Calculated properties

## NiCuAl in Imm2
DFT (PBEsol) results
lattice parameter a: 2.714 Å
cell length b: 3.261 Å
c-axis length: 7.949 Å
D_calc: 7.044 g/cm³
average distance from each atom to its closest neighbor: 2.481 Å

## alpha-GaF₃
DFT (PBEsol) results
remark: doubtful
lattice parameter a: 4.968 Å
measured: a = 5.012, c = 12.99 Å (293 K, diffraction)

## AlB2-type VB2 in P6/mmm
DFT (PBEsol) results
lattice parameter a: 2.981 Å
c-axis length: 2.988 Å
D_calc: 5.242 g/cm³
average distance from each atom to its closest neighbor: 1.907 Å
min. V–1NN distance: 2.279 Å
longest center-to-vertex distance in the V coordination polyhedron: 2.279 Å
measured: a = 3.006, c = 3.056 Å, density 5.1 g/cm³ (hexagonal, X-ray)

## LiF in #225, P = 15 GPa
DFT (PBEsol) results
lattice parameter a: 3.811 Å
D_calc: 3.112 g/cm³
average distance from each atom to its closest neighbor: 1.906 Å
min. F–1NN distance: 1.906 Å
longest center-to-vertex distance in the F coordination polyhedron: 1.906 Å
volumetric change: -13.69 %
measured: LiF (Fm-3m) at ambient pressure: a = 4.028 Å (single crystal, equal to 2d of 200 planes); LiF (rock-salt, Fm-3m) at ambient pressure: density 2.6 g/cm³

## rock-salt LuS in Fm-3m
DFT (PBEsol) results
lattice parameter a: 5.314 Å
D_calc: 9.163 g/cm³
average distance from each atom to its closest neighbor: 2.657 Å
Lu–neighbour distance averaged over the 6 closest atoms: 2.657 Å
measured: a = 5.356 Å (diffraction)

## α-TiAu
DFT (r2SCAN) results
lattice parameter a: 3.325 Å
c-axis length: 6.088 Å
D_calc: 12.08 g/cm³
average distance from each atom to its closest neighbor: 2.720 Å
measured: a = 3.335, c = 6.028 Å

## B2 AuZn
DFT (PBEsol) results
lattice parameter a: 3.128 Å
D_calc: 14.23 g/cm³
average distance from each atom to its closest neighbor: 2.709 Å
min. Au–1NN distance: 2.709 Å
longest center-to-vertex distance in the Au coordination polyhedron: 2.709 Å
measured: a = 3.151 Å (single crystal, 286 K, X-ray diffraction)

## NaCl-type LiH, P = 10 GPa
DFT (PBEsol) results
lattice parameter a: 3.728 Å
D_calc: 1.019 g/cm³
average distance from each atom to its closest neighbor: 1.864 Å
min. H–1NN distance: 1.864 Å
longest center-to-vertex distance in the H coordination polyhedron: 1.864 Å
volumetric change: -17.38 %
measured: LiH (Fm-3m) at ambient pressure: density 0.77 g/cm³ (293 K, approximate); LiH (NaCl type, Fm-3m) at ambient pressure: a = 4.08 Å (298 K)

## Cu₂O in #224, P = 16 GPa
DFT (r2SCAN) results
lattice parameter a: 4.118 Å
D_calc: 6.806 g/cm³
average distance from each atom to its closest neighbor: 1.783 Å
min. O–1NN distance: 1.783 Å
longest center-to-vertex distance in the O coordination polyhedron: 1.783 Å
volumetric change: -9.491 %
measured: Cu2O (cubic, Pn-3m) at ambient pressure: density 6 g/cm³ (298 K); Cu2O (cuprite, Pn-3m) at ambient pressure: a = 4.27 Å

## YRu2Ge2 in I4/mmm
DFT (PBEsol) results
lattice parameter a: 4.206 Å
c-axis length: 9.794 Å
D_calc: 8.365 g/cm³
average distance from each atom to its closest neighbor: 2.575 Å
measured: a = 4.225, c = 9.837 Å (diffraction)

## LaAg in #166
DFT (r2SCAN) results
lattice parameter a: 5.398 Å
c-axis length: 6.600 Å
D_calc: 7.383 g/cm³
average distance from each atom to its closest neighbor: 3.300 Å
Ag–neighbour distance averaged over the 8 closest atoms: 3.304 Å

## RhZn in #221
DFT (PBEsol) results
lattice parameter a: 2.975 Å
D_calc: 10.61 g/cm³
average distance from each atom to its closest neighbor: 2.577 Å
Zn–neighbour distance averaged over the 8 closest atoms: 2.577 Å
measured: a = 3.009 Å (X-ray diffraction)

## stishovite (SiO2) in P42/mnm
DFT (r2SCAN) results
lattice parameter a: 4.183 Å
c-axis length: 2.673 Å
D_calc: 4.266 g/cm³
average distance from each atom to its closest neighbor: 1.762 Å
Si–neighbour distance averaged over the 6 closest atoms: 1.778 Å
measured: a = 4.179, c = 2.665 Å (powder), density 4.287 g/cm³ (stishovite)

## B2 CoAl, P = 5 GPa
DFT (PBEsol) results
lattice parameter a: 2.800 Å
D_calc: 6.501 g/cm³
average distance from each atom to its closest neighbor: 2.425 Å
min. Al–1NN distance: 2.425 Å
longest center-to-vertex distance in the Al coordination polyhedron: 2.425 Å
volumetric change: -2.419 %
measured: CoAl (Pm-3m) at ambient pressure: a = 2.86 Å; CoAl (B2, Pm-3m) at ambient pressure: density 6.14 g/cm³ (from lattice parameters)

## HgF₂ in #225, ε_[111] = -2.4%, uniaxial
DFT (r2SCAN) results
lattice parameter a: 5.561 Å
D_calc: 9.224 g/cm³
average distance from each atom to its closest neighbor: 2.359 Å
min. F–1NN distance: 2.359 Å
longest center-to-vertex distance in the F coordination polyhedron: 2.424 Å
strain averaged over the two transverse directions: 1.164 %
measured: unstrained HgF2 (Fm-3m): a = 5.537 Å

## TiSiC₂ in #160
DFT (PBEsol) results
lattice parameter a: 3.168 Å
c-axis length: 15.98 Å
D_calc: 3.584 g/cm³
average distance from each atom to its closest neighbor: 1.927 Å
min. Si–1NN distance: 1.900 Å
longest center-to-vertex distance in the Si coordination polyhedron: 1.918 Å

## rutile-type MgH₂
DFT (PBEsol) results
lattice parameter a: 4.472 Å
c-axis length: 3.006 Å
D_calc: 1.454 g/cm³
average distance from each atom to its closest neighbor: 1.925 Å
min. Mg–1NN distance: 1.925 Å
longest center-to-vertex distance in the Mg coordination polyhedron: 1.946 Å
measured: a = 4.501, c = 3.01 Å (α, rutile), density 1.45 g/cm³ (tetragonal, 298 K)

## rock-salt LiBr
DFT (PBEsol) results
lattice parameter a: 5.410 Å
D_calc: 3.642 g/cm³
average distance from each atom to its closest neighbor: 2.705 Å
Li–neighbour distance averaged over the 6 closest atoms: 2.705 Å
measured: a = 5.49 Å (298 K), density 3.46 g/cm³ (cubic, 298 K)

## AlB2-type MgB2 in P6/mmm, -0.8% biaxial strain in the (11-20) plane
DFT (PBEsol) results
lattice parameter a: 3.049 Å
c-axis length: 3.464 Å
D_calc: 2.722 g/cm³
average distance from each atom to its closest neighbor: 1.996 Å
min. Mg–1NN distance: 2.464 Å
longest center-to-vertex distance in the Mg coordination polyhedron: 2.476 Å
measured: unstrained MgB2 (AlB2 type, P6/mmm): density 2.62 g/cm³ (powder, directly measured); unstrained MgB2 (P6/mmm): a = 3.083, c = 3.52 Å (polycrystal, from 98% crystalline boron)

## B₃N₂As in #119
DFT (PBEsol) results
lattice parameter a: 2.830 Å
c-axis length: 12.13 Å
D_calc: 4.628 g/cm³
average distance from each atom to its closest neighbor: 1.698 Å

## AlB₂N₂P in #119
DFT (PBEsol) results
lattice parameter a: 2.969 Å
c-axis length: 12.66 Å
D_calc: 3.203 g/cm³
average distance from each atom to its closest neighbor: 1.765 Å

## 2H-SiC in P63mc
DFT (PBEsol) results
lattice parameter a: 3.081 Å
c-axis length: 5.057 Å
D_calc: 3.202 g/cm³
average distance from each atom to its closest neighbor: 1.887 Å
min. Si–1NN distance: 1.887 Å
longest center-to-vertex distance in the Si coordination polyhedron: 1.900 Å
measured: a = 3.08 Å (2H, approximate value), density 3.2 g/cm³ (2H wurtzite, single crystal, X-ray density, X-ray diffraction)

## face-centered cubic Pb, P = 4 GPa
DFT (PBEsol) results
lattice parameter a: 4.821 Å
D_calc: 12.28 g/cm³
average distance from each atom to its closest neighbor: 3.409 Å
min. Pb–1NN distance: 3.409 Å
longest center-to-vertex distance in the Pb coordination polyhedron: 3.409 Å
volumetric change: -6.767 %
measured: Pb (fc cubic, Fm-3m) at ambient pressure: density 11.3 g/cm³ (293 K); Pb (fcc, Fm-3m) at ambient pressure: a = 4.951 Å (298 K)

## AlB2P2As in I-4m2
DFT (PBEsol) results
lattice parameter a: 3.439 Å
c-axis length: 15.20 Å
D_calc: 3.427 g/cm³
average distance from each atom to its closest neighbor: 2.082 Å
min. As–1NN distance: 2.096 Å
longest center-to-vertex distance in the As coordination polyhedron: 2.096 Å

## δ-TiH₂ in #225
DFT (r2SCAN) results
lattice parameter a: 4.405 Å
D_calc: 3.877 g/cm³
average distance from each atom to its closest neighbor: 1.907 Å
min. H–1NN distance: 1.907 Å
longest center-to-vertex distance in the H coordination polyhedron: 1.907 Å
measured: a = 4.475 Å (cubic, 300 K), density 3.75 g/cm³ (fcc)

## CuAu-ordered InGaP₂ in #115, +1% (001) biaxial strain
DFT (PBEsol) results
lattice parameter a: 4.031 Å
c-axis length: 5.633 Å
D_calc: 4.471 g/cm³
average distance from each atom to its closest neighbor: 2.427 Å
min. In–1NN distance: 2.529 Å
longest center-to-vertex distance in the In coordination polyhedron: 2.529 Å

## zinc-blende GaP in F-43m
DFT (PBEsol) results
lattice parameter a: 5.437 Å
D_calc: 4.161 g/cm³
average distance from each atom to its closest neighbor: 2.354 Å
P–neighbour distance averaged over the 4 closest atoms: 2.354 Å
measured: a = 5.45 Å (cubic, 298 K), density 4.13 g/cm³ (zincblende, 300 K)

## rock-salt CsF
DFT (PBEsol) results
lattice parameter a: 5.957 Å
D_calc: 4.773 g/cm³
average distance from each atom to its closest neighbor: 2.979 Å
measured: a = 6.02 Å (NaCl structure, 293 K), density 4.627 g/cm³ (NaCl structure)

## MAX-phase Ti₂AlN, P = 10 GPa
DFT (PBEsol) results
lattice parameter a: 2.912 Å
c-axis length: 13.29 Å
D_calc: 4.653 g/cm³
average distance from each atom to its closest neighbor: 2.214 Å
min. Ti–1NN distance: 2.036 Å
longest center-to-vertex distance in the Ti coordination polyhedron: 2.036 Å
measured: Ti2AlN (H phase, P63/mmc) at ambient pressure: a = 2.991, c = 13.619 Å; Ti2AlN (hexagonal H phase, P63/mmc) at ambient pressure: density 4.3 g/cm³ (calculated from lattice parameters)

## rock-salt InTe, P = 6 GPa
DFT (PBEsol) results
lattice parameter a: 5.966 Å
D_calc: 7.582 g/cm³
average distance from each atom to its closest neighbor: 2.983 Å
min. In–1NN distance: 2.983 Å
longest center-to-vertex distance in the In coordination polyhedron: 2.983 Å
volumetric change: -9.122 %
measured: InTe (Fm-3m) at ambient pressure: a = 6.154 Å; InTe (tetragonal, I4/mcm) at ambient pressure: density 6.29 g/cm³

## wurtzite ZnS in #186, -3% (0001) biaxial strain
DFT (PBEsol) results
lattice parameter a: 3.665 Å
c-axis length: 6.327 Å
D_calc: 4.396 g/cm³
average distance from each atom to its closest neighbor: 2.284 Å
min. S–1NN distance: 2.284 Å
longest center-to-vertex distance in the S coordination polyhedron: 2.303 Å
measured: unstrained ZnS (wurtzite 2H, P63mc): density 4.09 g/cm³ (X-ray density); unstrained ZnS (wurtzite, P63mc): a = 3.82, c = 6.26 Å (300 K)

## InAl2PAs2 in I-4m2, -0.75% biaxial strain in the (001) plane
DFT (PBEsol) results
lattice parameter a: 4.031 Å
c-axis length: 17.34 Å
D_calc: 4.122 g/cm³
average distance from each atom to its closest neighbor: 2.451 Å
min. Al–1NN distance: 2.405 Å
longest center-to-vertex distance in the Al coordination polyhedron: 2.448 Å